First-principles data

Q: What does r2SCAN give for ScIr₆Cu (space group Fm3̄m) (remark: the magnetic order is undecided)?
A: The site magnetic moment (max.) is 0.22 Bohr magnetons, the spontaneous magnetization is 0.16 T, the spin polarization ratio at the Fermi energy (absolute value) is 40 % and the energy gain of the FM state over the most stable alternative spin configuration is 2.7 meV per magnetic atom.

Q: What does r2SCAN give for OsIr₃Al₅ (space group I4mm) (remark: the magnetic order is undecided)?
A: The site magnetic moment (max.) is 0.26 Bohr magnetons, the spontaneous magnetization is 0.00 T, the spin polarization ratio at the Fermi energy (absolute value) is 0.00 % and the energy gain of the FM state over the most stable alternative spin configuration is 0.0 meV per magnetic atom.

Task: estimate the r2SCAN result for LaLuSb (space group I4/mmm).
Answer: site magnetic moment (max.) 0.30 Bohr magnetons, spontaneous magnetization 0.00 T, spin polarization ratio at the Fermi energy (absolute value) 0.00 % and energy gain of the FM state over the most stable alternative spin configuration -6.8 meV per magnetic atom

Task: estimate the r2SCAN result for Sr₂Ru₃O₈ (space group C2/m).
Answer: site magnetic moment (max.) 1.06 Bohr magnetons, spontaneous magnetization 0.00 T and energy gain of the FM state over the most stable alternative spin configuration -75 meV per magnetic atom

Task: estimate the r²SCAN+rVV10 result for Mg₄VS₅ (space group I4/m).
Answer: site magnetic moment (max.) 2.44 Bohr magnetons, spontaneous magnetization 0.00 T and energy gain of the FM state over the most stable alternative spin configuration -33 meV per magnetic atom

Q: What does r2SCAN give for WFe₃₉Co₂Si₁₂As₄ (space group Cmm2) (remark: the magnetic order is undecided)?
A: The site magnetic moment (max.) is 2.90 Bohr magnetons, the spontaneous magnetization is 1.50 T, the spin polarization ratio at the Fermi energy (absolute value) is 33 % and the energy gain of the FM state over the most stable alternative spin configuration is 0.0 meV per magnetic atom.

Q: What does r²SCAN+U give for Sc₇IrMo₈O₃₂ (space group P1) (remark: the magnetic order is undecided)?
A: The site magnetic moment (max.) is 1.03 Bohr magnetons and the spontaneous magnetization is 0.13 T.

Task: estimate the r²SCANh result for Ti₁₅Sn₄WO₄₀ (space group P1).
Answer: site magnetic moment (max.) 0.57 Bohr magnetons and spontaneous magnetization 0.04 T

Task: estimate the r2SCAN result for Co₂Ir₅Ge (space group Amm2).
Answer: site magnetic moment (max.) 2.08 Bohr magnetons, spontaneous magnetization 0.00 T, spin polarization ratio at the Fermi energy (absolute value) 0.00 % and energy gain of the FM state over the most stable alternative spin configuration -62 meV per magnetic atom

Task: estimate the r2SCAN result for SrLa₃Mn₂Ta₂O₁₂ (space group P1).
Answer: site magnetic moment (max.) 4.12 Bohr magnetons, spontaneous magnetization 0.40 T and energy gain of the FM state over the most stable alternative spin configuration 12 meV per magnetic atom

Task: estimate the r2SCAN result for U3Hf4P8 (space group R-3m).
Answer: site magnetic moment (max.) 1.97 Bohr magnetons, spontaneous magnetization 0.25 T, spin polarization ratio at the Fermi energy (absolute value) 46 % and energy gain of the FM state over the most stable alternative spin configuration 11 meV per magnetic atom

Q: What does r2SCAN give for Cu₂CdGaO₄ (space group I4̄2m) (remark: the magnetic order is undecided)?
A: The site magnetic moment (max.) is 0.30 Bohr magnetons, the spontaneous magnetization is 0.00 T, the spin polarization ratio at the Fermi energy (absolute value) is 0.00 % and the energy gain of the FM state over the most stable alternative spin configuration is -4 meV per magnetic atom.

Task: estimate the r2SCAN result for TiVSb4 (space group P2/m) (remark: the magnetic order is undecided).
Answer: site magnetic moment (max.) 2.41 Bohr magnetons, spontaneous magnetization 0.31 T, spin polarization ratio at the Fermi energy (absolute value) 28 % and energy gain of the FM state over the most stable alternative spin configuration -3 meV per magnetic atom

Q: What does r2SCAN give for Tb₈CrTe₁₃Cl (space group Cmc2₁) (remark: 4f moments left out; the magnetic order is undecided)?
A: The site magnetic moment (max.) is 3.10 Bohr magnetons, the spontaneous magnetization is 0.05 T, the spin polarization ratio at the Fermi energy (absolute value) is 20 % and the energy gain of the FM state over the most stable alternative spin configuration is 0.0 meV per magnetic atom.

Q: What does r2SCAN give for Fe₂AlB₂ (space group Pbam)?
A: The site magnetic moment (max.) is 1.59 Bohr magnetons, the spontaneous magnetization is 0.78 T, the spin polarization ratio at the Fermi energy (absolute value) is 84 % and the energy gain of the FM state over the most stable alternative spin configuration is 14 meV per magnetic atom.
In the lab, Fe2AlB2 (Cmmm) shows a net moment of 0.48 μB/atom (at 2 K, by magnetometry, on a single crystal). In the lab, Fe2AlB2 (orthorhombic Fe2AlB2 type, Cmmm) shows an ordered moment of 1.4 μB (for Fe, neutron powder diffraction).

Q: What does r²SCAN+U give for MgVP₄O₁₂ (space group C2/c) (remark: the magnetic order is undecided)?
A: The site magnetic moment (max.) is 2.25 Bohr magnetons, the spontaneous magnetization is 0.16 T and the energy gain of the FM state over the most stable alternative spin configuration is 0.0 meV per magnetic atom.

Task: estimate the r2SCAN result for SrCa₃Ni₁₃ (space group R3m).
Answer: site magnetic moment (max.) 0.59 Bohr magnetons, spontaneous magnetization 0.24 T, spin polarization ratio at the Fermi energy (absolute value) 56 % and energy gain of the FM state over the most stable alternative spin configuration 5 meV per magnetic atom

Q: What does r2SCAN give for Zr4AgC2 (space group P63/mmc) (remark: the magnetic order is undecided)?
A: The site magnetic moment (max.) is 0.08 Bohr magnetons, the spontaneous magnetization is 0.07 T and the spin polarization ratio at the Fermi energy (absolute value) is 34 %.

Q: What does r2SCAN give for Ni₃IrPt₂ (space group C2/m)?
A: The site magnetic moment (max.) is 1.01 Bohr magnetons, the spontaneous magnetization is 0.50 T, the spin polarization ratio at the Fermi energy (absolute value) is 39 % and the energy gain of the FM state over the most stable alternative spin configuration is 44 meV per magnetic atom.

Task: estimate the HSE06 result for AlCrTi₂Ta₂O₁₂ (space group Cmmm).
Answer: site magnetic moment (max.) 2.44 Bohr magnetons and energy gain of the FM state over the most stable alternative spin configuration -3 meV per magnetic atom

Q: What does r2SCAN give for Co₄Pt₄Cu (space group C2/m)?
A: The site magnetic moment (max.) is 2.14 Bohr magnetons, the spontaneous magnetization is 0.90 T, the spin polarization ratio at the Fermi energy (absolute value) is 55 % and the energy gain of the FM state over the most stable alternative spin configuration is 22 meV per magnetic atom.

Q: What does r2SCAN give for BaLa₃GeN₂ (space group Cmcm) (remark: the magnetic order is undecided)?
A: The site magnetic moment (max.) is 0.12 Bohr magnetons, the spontaneous magnetization is 0.07 T and the spin polarization ratio at the Fermi energy (absolute value) is 46 %.

Task: estimate the HSE06 result for Ti8Sn15MoO48 (space group Cmm2) (remark: the magnetic order is undecided).
Answer: site magnetic moment (max.) 1.08 Bohr magnetons and spontaneous magnetization 0.03 T

Q: What does r2SCAN give for Fe₈Ga (space group C2/m)?
A: The site magnetic moment (max.) is 2.77 Bohr magnetons, the spontaneous magnetization is 2.25 T, the spin polarization ratio at the Fermi energy (absolute value) is 20 % and the energy gain of the FM state over the most stable alternative spin configuration is 91 meV per magnetic atom.